DFT results

[rev-vdW-DF2] cubic BN [F4̄3m, no. 216]: calculated minimum direct band gap = 8.82 eV [experiment: BN (hexagonal (layered), P63/mmc): smallest direct gap 6.42 eV (film, 300 K, photocurrent excitation spectroscopy)]